First-principles data

With DFT-PBEsol, we obtain for SrAl2Ga2 (P-3m1) a ρ_calc of 3.976 g/cm³, a mean nearest-neighbour distance of 2.716 angstrom, an a-axis lattice constant of 4.195 angstrom, a length of lattice vector c of 7.701 angstrom and an average distance from the Ga site to its 4 nearest neighbors of 2.607 angstrom.
Calculations on SiZr3 (Pm-3m) with DFT-PBEsol yield a ρ_calc of 6.496 g/cm³, a mean nearest-neighbour distance of 3.010 angstrom, an a-axis lattice constant of 4.257 angstrom and an average distance from the Si site to its 12 nearest neighbors of 3.010 angstrom.
Calculations on α-H2Mg with DFT-PBEsol yield a ρ_calc of 1.456 g/cm³, a mean nearest-neighbour distance of 1.924 angstrom, an a-axis lattice constant of 4.469 angstrom, a length of lattice vector c of 3.005 angstrom and an average distance from the H site to its 3 nearest neighbors of 1.938 angstrom. As measured, it has a density of 1.45 g/cm³ and a = 4.517, c = 3.021 Å (rutile, 298 K).
With DFT-PBEsol, we obtain for rock-salt SSr a ρ_calc of 3.722 g/cm³, a mean nearest-neighbour distance of 2.989 angstrom, an a-axis lattice constant of 5.978 angstrom and an average distance from the S site to its 6 nearest neighbors of 2.989 angstrom. When it is measured, the density is 3.643 g/cm³ and a = 6.024 Å (powder, X-ray diffraction).
Calculations on ZnTe (F-43m) (-1.5% biaxial strain in the (110) plane) with DFT-PBEsol yield a ρ_calc of 5.844 g/cm³, a mean nearest-neighbour distance of 2.605 angstrom, a minimum first-shell distance around Te of 2.605 angstrom and a longest center-to-vertex distance in the Te coordination polyhedron of 2.619 angstrom. Experiment gives unstrained ZnTe (F-43m) a density of 5.7 g/cm³ (300 K).
With DFT-PBEsol, we obtain for antifluorite Na2S a ρ_calc of 1.882 g/cm³, a mean nearest-neighbour distance of 2.817 angstrom, an a-axis lattice constant of 6.506 angstrom and an average distance from the S site to its 8 nearest neighbors of 2.817 angstrom. In experiments on it, the density is 1.856 g/cm³ (cubic, 287 K) and a = 6.539 Å (antifluorite).
With DFT-PBEsol, we obtain for B3 OZn a ρ_calc of 5.735 g/cm³, a mean nearest-neighbour distance of 1.971 angstrom, an a-axis lattice constant of 4.551 angstrom and a minimum pair distance r_min around Zn sites of 1.971 angstrom. When it is measured, a = 4.47 Å (zinc-blende). When OZn (phase not stated) is measured, the density is 5.68 g/cm³ (single crystal, hexagonal, class 6mm).
Calculations on wurtzite HgS with DFT-PBEsol yield a ρ_calc of 7.564 g/cm³, a mean nearest-neighbour distance of 2.547 angstrom, an a-axis lattice constant of 4.167 angstrom, a length of lattice vector c of 6.794 angstrom and a minimum pair distance r_min around Hg sites of 2.547 angstrom. Experimentally, HgS (trigonal, red, P3121) has a density of 8.1 g/cm³ (293 K).
With DFT-PBEsol, we obtain for rock-salt NZr a ρ_calc of 7.409 g/cm³, a mean nearest-neighbour distance of 2.276 angstrom, an a-axis lattice constant of 4.552 angstrom and an average distance from the N site to its 6 nearest neighbors of 2.276 angstrom. Experiment gives it a density of 7.09 g/cm³ (fcc) and a = 4.577 Å (fcc).
With DFT-PBEsol, we obtain for In2NP (R3m) a ρ_calc of 5.658 g/cm³, a mean nearest-neighbour distance of 2.267 angstrom, an a-axis lattice constant of 3.819 angstrom, a length of lattice vector c of 19.14 angstrom and an average distance from the N site to its 4 nearest neighbors of 2.252 angstrom.
With DFT-PBEsol, we obtain for SnPb3O8 (Immm) a ρ_calc of 8.781 g/cm³, a mean nearest-neighbour distance of 2.113 angstrom, an a-axis lattice constant of 6.729 angstrom, a b-axis length of 6.980 angstrom, a length of lattice vector c of 6.991 angstrom and an average nearest-neighbor distance around Pb (CN = 6) of 2.174 angstrom.
With DFT-PBEsol, we obtain for Mo2Ta (P-3m1) a ρ_calc of 12.91 g/cm³, a mean nearest-neighbour distance of 2.732 angstrom, an a-axis lattice constant of 4.466 angstrom, a length of lattice vector c of 2.777 angstrom and an average distance from the Ta site to its 8 nearest neighbors of 2.755 angstrom.
With DFT-PBEsol, we obtain for AgCu2Sb (P-6m2) a ρ_calc of 8.536 g/cm³, a mean nearest-neighbour distance of 2.535 angstrom, an a-axis lattice constant of 4.055 angstrom, a length of lattice vector c of 4.873 angstrom and an average distance from the Ag site to its 6 nearest neighbors of 2.638 angstrom.
Calculations on As3Ga4N (P-43m) with DFT-PBEsol yield a ρ_calc of 5.548 g/cm³, a mean nearest-neighbour distance of 2.199 angstrom, an a-axis lattice constant of 5.371 angstrom, an average nearest-neighbor distance around As (CN = 4) of 2.426 angstrom and an average nearest-neighbor distance around N (CN = 4) of 2.062 angstrom.
With DFT-PBEsol, we obtain for BCNbV (R3m) a ρ_calc of 6.698 g/cm³, a mean nearest-neighbour distance of 2.141 angstrom, an a-axis lattice constant of 3.083 angstrom, a length of lattice vector c of 15.06 angstrom and an average distance from the B site to its 6 nearest neighbors of 2.204 angstrom.
With DFT-PBEsol, we obtain for CsCl-type LaMg a ρ_calc of 4.539 g/cm³, a mean nearest-neighbour distance of 3.385 angstrom, an a-axis lattice constant of 3.909 angstrom and an average distance from the La site to its 8 nearest neighbors of 3.385 angstrom. In experiments on it, a = 3.97 Å (CsCl type).
Calculations on CaCd3O4 (Pm-3m) with DFT-PBEsol yield a ρ_calc of 6.967 g/cm³, a mean nearest-neighbour distance of 2.360 angstrom, an a-axis lattice constant of 4.720 angstrom, an average nearest-neighbor distance around Cd (CN = 6) of 2.360 angstrom and an average nearest-neighbor distance around Ca (CN = 6) of 2.360 angstrom.
Calculations on B2 RuTi ((110) biaxial strain, ε = +2%) with DFT-PBEsol yield a ρ_calc of 8.554 g/cm³, a mean nearest-neighbour distance of 2.626 angstrom, a minimum first-shell distance around Ru of 2.626 angstrom, a longest center-to-vertex distance in the Ru coordination polyhedron of 2.691 angstrom and a strain along the (110) plane normal of -1.686 %.
With DFT-PBEsol, we obtain for CuLi3 (Pm-3m) a ρ_calc of 2.378 g/cm³, a mean nearest-neighbour distance of 2.751 angstrom, an a-axis lattice constant of 3.891 angstrom and an average distance from the Li site to its 12 nearest neighbors of 2.751 angstrom.
Calculations on B6La (Pm-3m) with DFT-PBEsol yield a ρ_calc of 4.800 g/cm³, a mean nearest-neighbour distance of 1.847 angstrom, an a-axis lattice constant of 4.131 angstrom and an average distance from the La site to its 24 nearest neighbors of 3.035 angstrom. Measurements on B6La (Pm-3m) find a density of 4.71 g/cm³ (cubic, theoretical density) and a = 4.16 Å (CaB6 type (D21)).
With DFT-PBEsol, we obtain for rock-salt ScSe (Fm-3m) a ρ_calc of 5.245 g/cm³, a mean nearest-neighbour distance of 2.697 angstrom, an a-axis lattice constant of 5.394 angstrom and an average distance from the Sc site to its 6 nearest neighbors of 2.697 angstrom. Experiment gives ScSe (Fm-3m) a = 5.398 Å (NaCl type, 298 K).
With DFT-PBEsol, we obtain for cubic Laves phase CaPt2 a ρ_calc of 13.00 g/cm³, a mean nearest-neighbour distance of 2.843 angstrom, an a-axis lattice constant of 7.604 angstrom and an average distance from the Ca site to its 16 nearest neighbors of 3.187 angstrom. Measurements on CaPt2 (Fd-3m) find a = 7.629 Å (powder).
With DFT-PBEsol, we obtain for Ga2LiPd (Fm-3m) a ρ_calc of 7.462 g/cm³, a mean nearest-neighbour distance of 2.634 angstrom, an a-axis lattice constant of 6.082 angstrom and an average distance from the Pd site to its 8 nearest neighbors of 2.634 angstrom. When it is measured, a = 6.055 Å (diffraction).
With DFT-PBEsol, we obtain for ClF3Na4 (Pm-3m) a ρ_calc of 2.483 g/cm³, a mean nearest-neighbour distance of 2.489 angstrom, an a-axis lattice constant of 4.978 angstrom, an average nearest-neighbor distance around Cl (CN = 6) of 2.489 angstrom and an average nearest-neighbor distance around F (CN = 6) of 2.489 angstrom.
Calculations on hcp Sc with DFT-PBEsol yield a ρ_calc of 3.160 g/cm³, a mean nearest-neighbour distance of 3.169 angstrom, an a-axis lattice constant of 3.275 angstrom, a length of lattice vector c of 5.086 angstrom and an average distance from the Sc site to its 12 nearest neighbors of 3.222 angstrom. In the lab, Sc (P63/mmc) shows a density of 2.98 g/cm³ (298 K) and a = 3.308, c = 5.265 Å (hexagonal).
Calculations on Mg2SSe2Sn (I4mm) with DFT-r2SCAN yield a ρ_calc of 4.440 g/cm³, a mean nearest-neighbour distance of 2.643 angstrom, an a-axis lattice constant of 4.012 angstrom, a length of lattice vector c of 16.61 angstrom and an average distance from the Mg site to its 6 nearest neighbors of 2.796 angstrom.
With DFT-PBEsol, we obtain for fcc Al (uniaxial [110] strain of -0.5%) a ρ_calc of 2.778 g/cm³, a mean nearest-neighbour distance of 2.825 angstrom, a minimum first-shell distance around Al of 2.825 angstrom, a longest center-to-vertex distance in the Al coordination polyhedron of 2.843 angstrom and a ⟨ε_⊥⟩ of 0.097 %. In experiments on unstrained Al (cubic, Fm-3m), the density is 2.7 g/cm³ (293 K).
With DFT-PBEsol, we obtain for NaAg2 (Fd-3m) (+0.5% biaxial strain in the (001) plane) a ρ_calc of 6.521 g/cm³, a mean nearest-neighbour distance of 2.932 angstrom, a minimum first-shell distance around Na of 3.244 angstrom, a longest center-to-vertex distance in the Na coordination polyhedron of 3.405 angstrom and a strain along the (001) plane normal of -0.513 %.
With DFT-PBEsol, we obtain for body-centered cubic Li (initial space group I-43d) a ρ_calc of 0.572 g/cm³, a mean nearest-neighbour distance of 2.969 angstrom, an a-axis lattice constant of 3.428 angstrom and a minimum pair distance r_min around Li sites of 2.969 angstrom. Experimentally, it has a density of 0.53 g/cm³ (bcc, 298 K) and a = 3.47 Å (bcc).
Calculations on Ta (Im-3m) with DFT-PBEsol yield a ρ_calc of 17.00 g/cm³, a mean nearest-neighbour distance of 2.842 angstrom, an a-axis lattice constant of 3.282 angstrom and an average nearest-neighbor distance around Ta (CN = 8) of 2.842 angstrom. Measurements on it find a density of 16600 kg/m³ (at STP) and a = 3.303 Å (bcc, bulk).
Calculations on F5H3Mg4 (Imm2) with DFT-PBEsol yield a ρ_calc of 2.536 g/cm³, a mean nearest-neighbour distance of 1.961 angstrom, an a-axis lattice constant of 6.083 angstrom, a b-axis length of 6.564 angstrom, a length of lattice vector c of 6.402 angstrom and an average nearest-neighbor distance around F (CN = 3) of 1.993 angstrom.
Calculations on C2VZr (R-3m) with DFT-PBEsol yield a ρ_calc of 6.488 g/cm³, a mean nearest-neighbour distance of 2.162 angstrom, an a-axis lattice constant of 3.113 angstrom, a length of lattice vector c of 15.21 angstrom and an average distance from the V site to its 6 nearest neighbors of 2.122 angstrom.